Calculated properties

GGA-PBE gives Ta2Mo3Co3 (Amm2) (at 10 GPa) a volume of 14.0 Å³/atom.

PET-OMat-S (machine-learned potential) gives monoclinic ordered InAs0.5Sb0.5 (Cc) a volume of 33.1 Å³/atom.

r²SCAN predicts that trigonal ordered CdS0.25Se0.25Te0.5 (P3m1) ((0001) plane strained biaxially by +0.75%) has a volume of 31.3 Å³/atom.

LDA predicts that rhombohedral ordered NaTa0.5Nb0.5O3 (R-3) (-3% [0001] uniaxial strain) has a volume of 11.3 Å³/atom.

PET-OMAD-S+D3(BJ) (machine-learned potential) predicts that trigonal ordered GaTe0.25Se0.75 (P3m1) has a volume of 24.2 Å³/atom.

r²SCAN gives HCoO2 (Pnnm) a volume of 6.8 Å³/atom. In experiments on HCoO2 (P63/mmc), the volume is 7.77 Å³/atom (diffraction).

GGA-PBE gives trigonal As2 In3 P1 (P3m1) (-2% [0001] uniaxial strain) a volume of 28.3 Å³/atom.

EAM (force field) predicts that purple plague (AuAl2) (Fm-3m) (at a pressure of 8 GPa) has a volume of 18.0 Å³/atom. Measurements on AuAl2 (Fm-3m) at ambient pressure find a volume of 18.00 Å³/atom (diffraction).

LDA predicts that orthorhombic ordered Sn0.5Si0.5O2 (Cmmm) ((001) plane strained biaxially by -1%) has a volume of 9.6 Å³/atom.

PET-OMat-S (machine-learned potential) gives rock-salt scandium bismuthide (Fm-3m) a volume of 27.5 Å³/atom.

MEAM (force field) gives orthorhombic Co8 Fe2 Mn1 Ni1 (Cmm2) ((001) plane strained biaxially by -3.6%) a volume of 10.9 Å³/atom.

SevenNet-l3i5 (machine-learned potential) gives monoclinic ordered Sn0.5Si1.5GeC (Cm) (-1% [001] uniaxial strain) (remark: doubtful: it relaxed to a cell whose proportions differ from the given one's by over 8%) a volume of 16.9 Å³/atom.

PET-OMat-S (machine-learned potential) gives rhombohedral Al2 Nb1 Ti1 (R-3m) a volume of 17.2 Å³/atom.

r²SCAN gives trigonal Al2 N6 Sc3 Y1 (P3m1) (P3m1 configuration, 17% heteroatomic pairs) a volume of 10.9 Å³/atom.

MACE-MPA-0 (machine-learned potential) gives rhombohedral Mo1 Nb1 S6 V2 (R3) ((0001) plane strained biaxially by +1%) a volume of 17.1 Å³/atom.

GGA-PBEsol gives titanium dioxide(B) (C2/m) a volume of 11.8 Å³/atom. In the lab, TiO2 (P42/mnm) shows a volume of 10.39 Å³/atom (diffraction).